MS2 run on ε-NbN (P63/mmc), started as P63/mmc (form 1) finished: electronic density of states near the Fermi level (within about 0.2 eV) = 0.542 states/eV per atom
PBE run on Cu8P6Pd12V3 (No. 225) finished: lattice parameter along the a axis = 11.90 Å
PBEsol run on hafnium dioxide (No. 141) finished: formation energy per atom = -3.30 eV atom⁻¹ [observed: HfO2 (phase not stated): formation enthalpy = -271.1 kcal/mol, or -3.919 eV/atom (298 K)]
PBEsol run on NbO3Sr (No. 74), on the lattice of SrZrO3 finished: computed energy gap = 0.00 eV
SevenNet-l3i5 (machine-learned potential) run on Ge3N8Sn3 (No. 166), -2% biaxial strain in the (11-20) plane finished: V/N = 11.7 A^3/atom
HSE06@PBE run on SSeZr (No. 24) finished: computed energy gap = 2.80 eV [observed: SSeZr (alloy, P-3m1): band gap = 1.32 eV (optical absorption)]
PET-OMat-S (machine-learned potential) run on Al9TaTiW (No. 42) finished: formation energy per atom = -0.30 eV atom⁻¹
MEAM (force field) run on CoFe2Ni (No. 123) (remark: doubtful: it relaxed to a cell whose proportions differ from the given one's by over 8%) finished: V/N = 11.6 A^3/atom
PBE run on CoCu3 (No. 65), +1% uniaxial strain along [100] finished: electronic density of states near the Fermi level (within about 0.2 eV) = 0.678 states/eV per atom, ⟨v_F⟩ = 3.447 10⁵ m/s, spin polarization around the Fermi energy = -49.05 %, largest local magnetic moment (spin contribution) = 1.337 μB
rev-vdW-DF2 run on Al2NP (No. 187) finished: V/N = 20.3 A^3/atom
PET-OMat-S (machine-learned potential) run on zinc (No. 191) finished: V/N = 15.4 A^3/atom [observed: Zn (P63/mmc): volume = 15.21 Å³/atom (diffraction)]
PBE run on cubic scandium mononitride finished: isotropic Poisson ratio (VRH) = 0.189, polycrystalline longitudinal sound velocity = 9.842 km s⁻¹, shear sound speed (polycrystalline) = 6.095 km s⁻¹, Debye temperature Θ_D from the average sound velocity = 888.2 K [observed: Debye temperature = 721 K]
LDA+U run on Cd2HgTe3 (No. 119) finished: bulk modulus B = 46 GPa
PBEsol run on Mo2S3Se, two-dimensional crystal, +2% biaxial strain in its plane finished: directionally averaged hole effective mass (harmonic mean) = 2.558 m0, strain-induced change in total energy = 11.03 meV/atom, average in-plane stress (tensile positive) = 3.073 N/m
PBEsol run on AgAsS2 (R-3), +2% biaxial strain in the (0001) plane finished: V/N = 20.6 A^3/atom [observed: unstrained AgAsS2 (R-3): volume = 21.44 Å³/atom (diffraction)]
PBE+U run on Cu3NiO4 (No. 31) finished: V/N = 11.6 A^3/atom
PBE run on Cd2Co3Cu3N2 (No. 115), +0.8% biaxial strain in the (001) plane finished: magnetization M = 0.22 Bohr magnetons per atom
PBE run on Li2PtF6 (P42/mnm), +2% biaxial strain in the (001) plane (remark: doubtful) finished: electron effective mass = 2.43 m0
LDA run on SeTeZr, two-dimensional crystal finished: computed energy gap = 0.00 eV
PBE run on BaSi4Sr (No. 164) finished: bulk modulus B = 53 GPa
PBEsol run on M'-type yttrium tantalate, -3% biaxial strain in the (100) plane finished: lattice parameter along the a axis = 5.200 Å, unit-cell edge length b = 5.259 Å, lattice constant c = 5.128 Å, mass per unit volume = 7.949 g cm⁻³, average nearest-neighbour interatomic distance = 1.969 Å, shortest O–neighbor distance in the first coordination shell = 1.874 Å [observed: YTaO4 (M' monoclinic, P2/c): density = 7.55 g/cm³ (lightly doped phosphor); YTaO4 (P2/c): a = 5.11, c = 5.292 Å (XRD, on the paper's own axes)]
PET-OMat-S (machine-learned potential) run on BiGaNi3Zn3 (No. 38) finished: lowest optical-branch frequency at the BZ center (negative for an imaginary mode) = 51.85 cm-1
GFN1-xTB (tight binding) run on HfN5Ti2V2 (No. 160), +1.6% biaxial strain in the (0001) plane, other dimensions held (remark: doubtful: it relaxed to a cell whose proportions differ from the given one's by over 8%) finished: strain-induced change in total energy = 8.169 meV/atom, mean in-plane normal stress in the tension-positive convention = 8.284 GPa
PBE run on HfO8Ti2V (No. 35) finished: largest local magnetic moment (spin contribution) = 0.932 μB
PBEsol run on cubic strontium zirconium oxide (remark: doubtful) finished: average nearest-neighbour interatomic distance = 2.235 Å, ⟨d_NN⟩ (Zr site, 6-fold coordination) = 2.064 Å
PBE run on α-PbO2-type stannic oxide (No. 60), at 6 GPa (remark: doubtful) finished: directionally averaged hole effective mass (harmonic mean) = 1.617 m0
LDA run on CSi2 (I4/mmm) finished: electronic density of states near the Fermi level (within about 0.2 eV) = 0.492 states/eV per atom
r2SCAN run on W3NbS5Se3 (P3m1) (remark: doubtful: it includes the strain energy of another functional's geometry) finished: formation energy per atom = -0.84 eV atom⁻¹
LDA run on Co6Ge3Si3Ti (No. 156) finished: magnetization M = 0.00 Bohr magnetons per atom
PBE run on tungsten disulphide, two-dimensional crystal, +2% biaxial strain in its plane finished: electron work function = 5.70 eV
PET-OMat-S (machine-learned potential) run on N3NbTaZr (No. 38), +1.5% uniaxial strain along [100], other dimensions held finished: strain-induced change in total energy = 4.021 meV/atom, longitudinal stress in uniaxial tension (+) or compression (−) = 7.398 GPa
PBE run on K8GaNbO8 (C2/m) finished: lattice parameter along the a axis = 12.21 Å, unit-cell edge length b = 5.149 Å, lattice constant c = 12.07 Å, mass per unit volume = 2.643 g cm⁻³, average nearest-neighbour interatomic distance = 2.244 Å, lattice angle β of the conventional cell = 91.64 °